| Crystal | Space group | Theory | High-frequency dielectric constant ε∞ | Ionic permittivity | Refractive index | Optical birefringence | Reflectivity below the band gap | High-frequency polarizability α∞ [Å³ per formula unit] | experiment |
|---|---|---|---|---|---|---|---|---|---|
| monoclinic IrY₂O₆ | #14 | r2SCAN and HSE06 | 5.13 | 10.9 | 2.26 | 0.068 | 0.150 | 16.2 | - |
| hexagonal molybdenum disulphide | #187 | r2SCAN and r2SCAN+rVV10 | 10.2 | 0.07 | 3.20 | 1.634 | 0.275 | 10.7 | MoS2 (2H, P63/mmc): electronic permittivity = 6.25 (single crystal, along c, 298 K, infrared reflectance); MoS2 (layered, uniaxial, P63/mmc): size of the birefringence = 1.34 (at 1550 nm, optically negative, spectroscopic ellipsometry); MoS2 (molybdenite, P63/mmc): refractive index = 4.7 (at 589.3 nm) |